Computed values

AlGaSb2 (space group P-4m2) / PET-OMAD-S (machine-learned potential) / Debye temperature from elastic constants: 257.1 K
In (space group R-3m), neutral monovacancy, relative to the pure elements, supercell of 27 atoms / vdW-DF-cx (remark: doubtful: it includes the strain energy of another functional's geometry) / E_f: 0.47 eV [experiment: In (I4/mmm): vacancy formation energy 0.55 eV (by positron annihilation)]